First-principles data

Q: What does optB88-vdW give for C6H12Te2 (space group P-1, No. 2)?
A: The calculated band gap Eg is 1.1 eV.

Task: estimate the DFT-PBEsol result for Tl2CrF6 (space group P-3m1).
Answer: DOS within ~0.2 eV of EF 0.775 states/eV per atom, spin polarisation near the Fermi level 100 %, shear modulus (VRH average) 8.39 GPa, Young's modulus (Voigt–Reuss–Hill average) 22.94 GPa, C11 49.96 GPa and C12 29.11 GPa

Q: What does DFT-r2SCAN give for Ga4TiO8 (space group C2/m, No. 12) (at 6 GPa) (remark: doubtful)?
A: The me* is 1.33 m₀.

Task: estimate the SevenNet-0 (machine-learned potential) result for Li2MgBr4 (space group Cmmm, No. 65) (+0.8% uniaxial strain along [010]).
Answer: V/N 24 Å³ per atom

Q: What does GW (G0W0 from r²SCAN) give for PbSbAsO6 (space group P312, No. 149)?
A: The calculated minimum direct band gap is 4.742 eV.

Task: estimate the DFT-PBEsol result for Ca2TaSnO6 (space group R3, No. 146).
Answer: V/N 13 Å³ per atom

Task: estimate the SevenNet-0 (machine-learned potential) result for ZrPt3 (space group I4/mmm, No. 139).
Answer: shear modulus (VRH average) 39.52 GPa, Young's modulus (Voigt–Reuss–Hill average) 111.5 GPa, C11 258.1 GPa, C12 211.8 GPa, C13 177.3 GPa and C33 239.0 GPa

Q: What does DFT-r2SCAN give for Nb3VPt4Si4 (space group Pm)?
A: The calculated band gap Eg is 0.0 eV.

Q: What does DFT (LDA) give for Ir2HgGa (space group Fm-3m, No. 225)?
A: The C44 is 8.35 GPa, the isotropic Poisson ratio (VRH) is 0.468, the vL (polycrystal) is 3.810 km/s, the vt (polycrystal) is 0.940 km/s and the ΘD (elastic) is 129.1 K.

Task: estimate the PET-OMat-S (machine-learned potential) result for YBiO4 (space group I41/amd, No. 141) (-1.6% biaxial strain in the (001) plane).
Answer: V/N 16 Å³ per atom

Task: estimate the r²SCAN+D3(BJ) result for ZnGa2Se4 (space group R3m, No. 160).
Answer: calculated band gap Eg 0.0 eV
Experiment gives ZnGa2Se4 (phase not stated) a band gap of 2.2 eV (298 K, approximate; structure uncertain).

Q: What does DFT-r2SCAN give for brookite TiO2 (space group Pbca, No. 61)?
A: The V/N is 11 Å³ per atom.
When TiO2 (Pbca) is measured, the volume is 10.72 Å³/atom (diffraction).